hybrid DFT (HSE06) run on CaSnO3 [Pnma] finished: computed energy band gap = 4.19 eV [measured: band gap 4.4 eV (powder, diffuse reflectance)]
DD-RSH-CAM with spin-orbit coupling run on edgarbaileyite (Hg6Si2O7) finished: computed energy band gap = 2.82 eV
r²SCANh run on Mg32Si15C [Im-3m] finished: computed energy band gap = 0.72 eV
hybrid DFT (HSE06) run on RbBa2Sb5 [Cmc21] finished: computed energy band gap = 0.65 eV
hybrid DFT (HSE06) run on MgCl6 [P-1] finished: computed energy band gap = 3.55 eV
hybrid DFT (HSE06) run on MgIn2SnAs4 [I-42m] finished: computed energy band gap = 0.92 eV
HSE06+D3 run on Mo7SeF48 [Im-3m] finished: computed energy band gap = 6.26 eV
hybrid DFT (HSE06) run on Cu3Au5 [P4/mmm] finished: computed energy band gap = 0.00 eV
hybrid DFT (HSE06) run on Hg2ZnTe3 [Cc] finished: computed energy band gap = 0.66 eV
hybrid DFT (HSE06) run on YAlN2 [Pna21] finished: computed energy band gap = 3.51 eV
hybrid DFT (HSE06) run on Bi2Sn2Se5 [P-3m1] finished: computed energy band gap = 0.59 eV
r²SCAN+rVV10 run on Sn7TeI12 [R-3] finished: computed energy band gap = 1.47 eV
hybrid DFT (HSE06) run on Ag8V7TcF48 [P-1] finished: computed energy band gap = 1.40 eV
r²SCAN+rVV10 run on Sr2Mg5Ag5 [Pmmm] finished: computed energy band gap = 0.00 eV
hybrid DFT (HSE06) run on Ni16Ti7SnO32 [P-43m] finished: computed energy band gap = 3.96 eV
hybrid DFT (HSE06) run on Cu5O2(AsO4)2 [P-1] finished: computed energy band gap = 3.29 eV